Computed values

compound & symmetry & system & theory & remark & result & lab value \\
\hline
C10H8N2S2 & P21/c & at 1 GPa & r2SCAN+D3(BJ) & - & mh* (harmonic average over directions) 1.147 mₑ & - \\
WC-type VC & - & - & WC & - & electronic density of states near the Fermi level (within about 0.2 eV) 0.914 states/eV per atom; mean Fermi speed 2.503 10⁵ m/s; spin polarization near the Fermi level -10.68 %; largest single-site spin moment (m_max) 0.422 Bohr magnetons & - \\
Mn3Sn & P63/mmc & at 6 GPa & HSE12s & - & net magnetic moment μ 2.8 μB/atom & - \\
Mg4PdHg2 & R-3m & - & r²SCAN & - & theoretical density 7.075 g cm⁻³; average nearest-neighbour interatomic distance 2.810 angstrom; length of lattice vector a 4.660 angstrom; c-axis lattice parameter 22.64 angstrom; ⟨dNN⟩ (Hg site, 11-fold coordination) 2.970 angstrom & - \\
ScTaCo4Ga2 & P-6m2 & - & DFT-LDA & - & electronic density of states near the Fermi level (within about 0.2 eV) 1.142 states/eV per atom; spin polarization near the Fermi level -11.03 %; largest single-site spin moment (m_max) 0.155 Bohr magnetons & - \\
EuNiCd4 & Cmcm & - & PBE+U & - & largest single-site spin moment (m_max) 6.750 Bohr magnetons & - \\
PdNi2Cd & P4/mmm & - & r²SCAN & - & net magnetic moment μ 0.3 μB/atom & - \\
CoAg2Ni6Cu6 & Fmm2 & at 4 GPa & r²SCAN & - & calculated Eg 0.0 eV & - \\
Hf3Te2 & I4/mmm & +1.2% biaxial strain in the (001) plane & r2SCAN+D3(BJ) & - & length of lattice vector a 3.723 angstrom; c-axis lattice parameter 18.06 angstrom; theoretical density 10.49 g cm⁻³; average nearest-neighbour interatomic distance 2.946 angstrom; smallest first-neighbour distance of tellurium 2.934 angstrom; maximum first-shell Te–neighbour separation r_max 2.996 angstrom & unstrained Hf3Te2 (I4/mmm): a = 3.684, c = 17.901 Å (cell quoted from ICSD entry 75936) \\
HfNbCS & P-3m1 & - & DFT-LDA & doubtful: it includes the strain energy of another functional's geometry & enthalpy of formation -1.3 eV/atom & - \\
Pb3Nb2TiO9 & P-3m1 & - & GAM & - & electronic density of states near the Fermi level (within about 0.4 eV) 0.339 states/eV per atom & - \\
LuCoC2 & P4/nmm & - & r2SCAN+rVV10 & - & V/N 11 A^3/atom & - \\
CrB & P63/mmc & - & GGA-PBEsol & - & theoretical density 5.848 g cm⁻³; average nearest-neighbour interatomic distance 2.116 angstrom; length of lattice vector a 2.658 angstrom; c-axis lattice parameter 5.829 angstrom; ⟨dNN⟩ (B site, 6-fold coordination) 2.116 angstrom & CrB (orthorhombic, Cmcm): density 6.17 g/cm³ \\
C12H4F4Cl2Se2 & P-1 & -1.5% uniaxial strain along [010], other dimensions held & HSE06+D3 & - & calculated Eg 2.6 eV & - \\
W2MoSi2 & P4/mbm & - & PET-OMat-S (machine-learned potential) & - & GH 79.47 GPa; VRH-averaged elastic modulus E 213.3 GPa; C11 296.8 GPa; C12 188.1 GPa; C13 193.2 GPa; C33 284.6 GPa & - \\
HfTa2Pt2S10 & C2/m & - & r2SCAN+D3(BJ) & - & length of lattice vector a 13.05 angstrom; lattice parameter b 3.479 angstrom; c-axis lattice parameter 13.26 angstrom; theoretical density 6.915 g cm⁻³; average nearest-neighbour interatomic distance 2.411 angstrom; lattice angle β of the conventional cell 93.20 degrees & - \\
BiSb3SeTe5 & - & freestanding sheet & r²SCAN & doubtful & CBM depth below vacuum 4.3 eV & - \\
ordered Hf0.5Zr0.5In3 & P4/mmm & - & r²SCAN & - & enthalpy of formation -0.2 eV/atom & - \\
WRu2Zn & Fm-3m & - & HSE & - & V/N 14 A^3/atom & - \\
CsLaPbF6 & P321 & P3 order with 40% unlike pairs & CAM-B3LYP & doubtful: it includes the strain energy of another functional's geometry & configurational energy relative to the ordered P3 structure containing 60% unlike pairs 5.282 meV atom⁻¹ & - \\
Pb4SnSe3Te2 & R3m & +1.5% biaxial strain in the (11-20) plane & r²SCAN & - & V/N 32 A^3/atom & - \\
W & Im-3m & -1% uniaxial strain along [110] & DFT-LDA & - & V/N 15 A^3/atom & unstrained W (Im-3m): volume 15.85 Å³/atom (298 K, diffraction) \\
Zr2WReS8 & Pmm2 & - & r2SCAN+D3(BJ) & - & theoretical density 5.651 g cm⁻³; average nearest-neighbour interatomic distance 2.432 angstrom; length of lattice vector a 3.310 angstrom; lattice parameter b 12.27 angstrom; c-axis lattice parameter 5.855 angstrom; ⟨dNN⟩ (Re site, 6-fold coordination) 2.406 angstrom & - \\
TlAg2AuS2 & C2/c & - & DFT-LDA & doubtful: it includes the strain energy of another functional's geometry & enthalpy of formation 0.0 eV/atom & - \\
Hf4MoSi3C8 & P3m1 & - & GGA-PBEsol & doubtful & c-axis lattice parameter 22.49 angstrom & - \\
SrBi2O4 & C2/m & - & HSE03 & - & calculated direct band gap 3.578 eV & - \\
Sr2SnO2S2 & C2/m & - & GGA-PBEsol & - & V/N 20 A^3/atom & - \\
As2O3 & R3m & - & DFT-LDA & doubtful: it relaxed to a cell whose proportions differ from the given one's by over 8% & electron band mass 0.42 mₑ & - \\
SC16 GaAs & Pa-3 & +1% uniaxial strain along [110] & GFN1-xTB (tight binding) & - & V/N 22 A^3/atom & unstrained GaAs (F-43m): volume 22.59 Å³/atom (diffraction) \\
ordered AlAs0.875Sb0.125 & R3 & - & HSE & - & photon energy at which the absorption coefficient reaches 10 μm⁻¹ 2.170 eV; reflectivity R(λ = 589 nm) 42.53 %; real refractive index (589 nm) 4.726; 589 nm extinction coefficient 0.330; real refractive index (193 nm) 1.400; 193 nm extinction coefficient 2.844 & - \\
α-LiIO3 & - & - & GGA-PBEsol & - & length of lattice vector a 5.404 angstrom; c-axis lattice parameter 5.062 angstrom; theoretical density 4.717 g cm⁻³; average nearest-neighbour interatomic distance 1.881 angstrom; smallest first-neighbour distance of iodine 1.834 angstrom; maximum first-shell I–neighbour separation r_max 1.834 angstrom & a = 5.48, c = 5.17 Å (E2_3), density 4.49 g/cm³ (hexagonal, 298 K, X-ray density) \\
CuGa4AlTe8 & P-42m & -3% uniaxial strain along [001] & HSE & - & calculated Eg 1.0 eV & - \\